Computed values

formula & symmetry & case & functional & result & experiment \\
\hline
MgCd2ZnS4 & P3m1 & (11-20) surface, 8.0 Å film & GGA-PBEsol & average distance from each atom to its closest neighbor 2.379 Å; film thickness (nucleus to nucleus) 6.587 Å; shortest interatomic distance d$_{min}$ 2.246 Å & - \\
tetragonal O$_2$Zr & - & - & PET-OMAD-S (machine-learned potential) & V/N 11.1 Å³/atom & volume 11.13 Å³/atom (diffraction) \\